Compound; Symmetry; System; Method; Remark; Result; expt.
LiMoP2O8; P21/c; -; DFT-PBEsol; -; magnetic moment 0.08 μB per atom; -
SnGe5N8; R-3m; +2% uniaxial strain along [1-100]; DFT-PBEsol; -; calculated smallest direct gap 0.841 eV; -
GeSi3; Imm2; +1.5% (010) biaxial strain; DFT-PBEsol; -; "longest distance from Ge to its first shell of neighbours 2.455 Å; strain normal to the (010) plane -0.493 %"; -
WMoO6; Cmmm; -; WC; doubtful: the gap is so narrow that the bands may be crossed or inverted; calculated band gap 0.03 eV; -
AgGaSeTe; Cc; +2.4% (001) biaxial strain; GLLB-SC; -; electron effective mass 0.07 electron masses; -
VAlO3; R-3; -4.5% (0001) biaxial strain; DFT-PBE; -; "density of states within about 0.2 eV of the Fermi level 0.343 states/eV per atom; spin polarisation near the Fermi level -88.93 %; largest spin moment on one atom 0.783 μB"; -
MgZn5Sb4; P-42m; P = 3 GPa; DFT-PBE; -; "lattice constant a 6.226 Å; lattice constant c 6.424 Å; density 5.590 g/cm³; mean distance to the nearest neighbour 2.703 Å; shortest distance from Zn to its first shell of neighbours 2.670 Å; longest distance from Zn to its first shell of neighbours 2.737 Å"; -
GeSi14C; P3m1; +1.6% strain along [11-20], no Poisson relaxation; DFT-r2SCAN; -; density of states within about 0.4 eV of the Fermi level 0.057 states/eV per atom; -
NiCo2CuAl2; P-4m2; -; SevenNet-0 (machine-learned potential); -; volume 14.3 Å³ per atom; -
SnGe3Te4; C2/m; -; PET-MAD-S 1.6 (machine-learned potential); -; formation energy -0.07 eV per atom; -
MnAu; Pm-3m; ε_[001] = +0.5%, uniaxial; vdW-DF; -; volume 17.5 Å³ per atom; -
FeNiP2S6; C2; -; DFT-PBEsol; doubtful: it includes the strain energy of another functional's geometry; formation energy -0.27 eV per atom; -
Cd2Bi2O7; Fd-3m; -; DFT (LDA); -; density of states within about 0.4 eV of the Fermi level 0.122 states/eV per atom; -
Ti3Nb; Imm2; -2% (100) biaxial strain; DFT-PBE; -; "density of states within about 0.2 eV of the Fermi level 1.248 states/eV per atom; mean Fermi velocity 2.765 10⁵ m/s; energy relative to the unstrained cell 12.26 meV/atom; mean in-plane stress, positive in tension -5.300 GPa"; -
HfNb3O8; Immm; lattice fixed to that of HfTi3O8; DFT-r2SCAN; -; "mean distance to the nearest neighbour 1.962 Å; mean distance from the Nb site to its 6 nearest neighbours 1.988 Å"; -
HfWO5; Pmc21; -; DFT-r2SCAN; doubtful: it includes the strain energy of another functional's geometry; formation energy -2.65 eV per atom; -
MnFe2Pd2Ni7; P4mm; +2% (001) biaxial strain; PET-OMat-S (machine-learned potential); -; volume 12.2 Å³ per atom; -
Ruddlesden–Popper Sr3V2O7; I4/mmm; -; LAK; -; largest spin moment on one atom 1.022 μB; -
Al2AsSb; P3m1; -; DFT-PBEsol; doubtful: the gap is so narrow that the bands may be inverted; hole mass (harmonic mean over directions) 0.221 m_e; -
SnO2; R32; -; HSE06@PBE; -; calculated smallest direct gap 3.714 eV; SnO2 (P42/mnm): band gap = 3.6 eV (300 K, optical)
WS2; P63/mmc; -2.4% (0001) biaxial strain; PET-MAD-S 1.6+D3(BJ) (machine-learned potential); -; volume 17.3 Å³ per atom; unstrained WS2 (P63/mmc): volume = 17.68 Å³/atom (diffraction)
AgSbBr4; P3m1; -; DFT-HSE06; -; calculated band gap 1.92 eV; -
Al2NP; R3m; -; PBE+D3; -; volume 15.2 Å³ per atom; -
Pb3Zr2S7; I4/mmm; -; SevenNet-0 (machine-learned potential); without LO-TO splitting; highest zone-center phonon 361 cm⁻¹; -